Crystal; Space group; Case; Method; Result; expt.
ordered GeSe₀.₇₅Te₀.₂₅; Cmc2₁, #36; sheet, 2 ML; LAK; E_vac − E_VBM 4.20 eV; -
Ag₂Cr₃Se₅STe; P31m, #157; -; DFT-PBEsol; "ρ 6.890 g cm⁻³; mean NN distance 2.421 Å; lattice parameter a 5.551 Å; unit-cell edge length c 8.364 Å; mean S–neighbor distance (3 nearest neighbors) 2.259 Å; mean Se–neighbor distance (3 nearest neighbors) 2.401 Å"; -
MgSb2O6; P42/mnm; (100) surface, 4.7 Å film; DFT-r2SCAN; E_vac − E_VBM 8.41 eV; -
CoFe; -; (010) film, t_film ≈ 8 Å, surface ∥ parent {110}_cubic; DFT-PBE; work function φ 4.77 eV; -
Fe2O3; R-3c; (0001) surface, 6.6 Å film; AM05; computed E_g 0.00 eV; bulk Fe2O3 (α, corundum type, R-3c): band gap 2.1 eV
rocksalt LiI (110) surface; -; 10.5-Å-thick slab; HSE06@PBE; computed direct band gap 4.462 eV; bulk LiI (rock salt, Fm-3m): band gap 6.1 eV (mostly low-temperature values)
InBi; P4/nmm, #129; -; PET-OMAD-S (machine-learned potential); cell volume per atom 29.0 Å³ per atom; volume 29.88 Å³/atom (diffraction)
ordered ScTa₀.₅Nb₀.₅O₄; P2, #3; substitutional cadmium impurity at the scandium site (CdSc) (site 1 of 2), sublattice concentration 1/4; DFT-PBEsol; energy of substitution 8.32 eV; -